crystal	space group	case	theory	result	measured
GeSe$_{2}$	I$\bar{4}$2d, #122	-	DFT-PBE	lattice constant a 6.070 Å; lattice constant c 9.652 Å	a = 5.731, c = 9.691 Å (powder X-ray diffraction)
CuPt-ordered AsIn$_{2}$P	R3m, #160	neutral native P interstitial ($\mathrm{P_{i}}$), 28-atom simulation cell	PBE+D4	net spin moment of the cell 0.929 μB; largest spin moment on one atom 0.340 μB	-